{"formula": "monoclinic MoWP2As2", "sg": "Cm", "case": "+2.25% equibiaxial strain in (010)", "xc": "r2SCAN", "lattice constant a [Å]": 11.76, "lattice constant b [Å]": 3.172, "lattice constant c [Å]": 5.261, "density [g/cm³]": 8.319, "mean distance to the nearest neighbour [Å]": 2.380, "shortest distance from As to its first shell of neighbours [Å]": 2.324}
{"formula": "rhombohedral lanthanum vanadium nickel oxide La2VNiO6", "sg": "R-3", "xc": "r2SCAN", "remark": "not the ground state", "lattice constant a [Å]": 5.570, "lattice constant c [Å]": 13.16, "density [g/cm³]": 6.809, "mean distance to the nearest neighbour [Å]": 2.037, "shortest distance from La to its first shell of neighbours [Å]": 2.412, "longest distance from La to its first shell of neighbours [Å]": 2.412}
{"formula": "Lu3CuGeS7", "sg": "P63", "case": "at 10 GPa", "xc": "HSE06", "lattice constant a [Å]": 9.417, "lattice constant c [Å]": 5.503, "density [g/cm³]": 6.958, "mean distance to the nearest neighbour [Å]": 2.298, "shortest distance from S to its first shell of neighbours [Å]": 2.136, "longest distance from S to its first shell of neighbours [Å]": 2.207}
{"formula": "Ba2FePbO6", "sg": "Fm-3m", "case": "at 12 GPa", "xc": "r2SCAN", "remark": "not the ground state", "lattice constant a [Å]": 8.020, "density [g/cm³]": 8.158, "mean distance to the nearest neighbour [Å]": 2.104, "shortest distance from Pb to its first shell of neighbours [Å]": 2.118, "longest distance from Pb to its first shell of neighbours [Å]": 2.118, "change in volume [%]": -6.949}
{"formula": "spinel Ni3Se4", "xc": "r2SCAN", "lattice constant a [Å]": 9.925, "density [g/cm³]": 6.686, "mean distance to the nearest neighbour [Å]": 2.323, "measured": "a = 9.94 Å (X-ray diffraction), density 6.65 g/cm³ (trüstedtite)"}
{"formula": "monoclinic cobalt iron ruthenium oxide Co3Fe2RuO8", "sg": "Cm", "xc": "PBE+U", "lattice constant a [Å]": 10.37, "lattice constant b [Å]": 6.003, "lattice constant c [Å]": 6.012, "β of the conventional cell [°]": 124.3}
{"formula": "orthorhombic Si5GeC4", "sg": "Imm2", "xc": "r2SCAN", "lattice constant a [Å]": 3.159, "lattice constant b [Å]": 16.44, "lattice constant c [Å]": 4.592, "density [g/cm³]": 3.637, "mean distance to the nearest neighbour [Å]": 1.943, "shortest distance from C to its first shell of neighbours [Å]": 1.890}
{"formula": "triclinic Sb4Te4Se3S", "sg": "P1", "case": "uniaxially strained by -1% along [010]", "xc": "PBEsol", "lattice constant a [Å]": 7.281, "lattice constant b [Å]": 7.513, "lattice constant c [Å]": 7.810, "density [g/cm³]": 6.105, "mean distance to the nearest neighbour [Å]": 2.648, "shortest distance from Se to its first shell of neighbours [Å]": 2.589}
{"formula": "monoclinic potassium gallium arsenide K2Ga2As3", "sg": "P21/c", "case": "uniaxially strained by +2.25% along [100]", "xc": "HSE06", "lattice constant a [Å]": 14.16, "lattice constant b [Å]": 6.760, "lattice constant c [Å]": 15.71, "density [g/cm³]": 3.909, "mean distance to the nearest neighbour [Å]": 2.708, "shortest distance from K to its first shell of neighbours [Å]": 3.198, "measured": "K2Ga2As3 (P21/c): a = 13.782, b = 6.739, c = 15.644 Å (diffraction structure determination, on the paper's own axes)"}
{"formula": "monoclinic W4Se5S3", "sg": "Cm", "xc": "r²SCAN+D3(BJ)", "lattice constant a [Å]": 26.32, "lattice constant b [Å]": 3.250, "lattice constant c [Å]": 5.620, "density [g/cm³]": 8.653, "mean distance to the nearest neighbour [Å]": 2.455, "β of the conventional cell [°]": 101.7}
{"formula": "monoclinic Na6Si2O7", "sg": "P2/c", "xc": "r2SCAN", "lattice constant a [Å]": 8.326, "lattice constant b [Å]": 5.230, "lattice constant c [Å]": 10.16, "density [g/cm³]": 2.622, "mean distance to the nearest neighbour [Å]": 1.872, "β of the conventional cell [°]": 118.8}
{"formula": "monoclinic CdSbSe2I", "sg": "C2/m", "xc": "HSE06", "lattice constant a [Å]": 13.77, "lattice constant b [Å]": 4.117, "lattice constant c [Å]": 10.48, "density [g/cm³]": 5.803, "mean distance to the nearest neighbour [Å]": 2.732, "β of the conventional cell [°]": 91.44}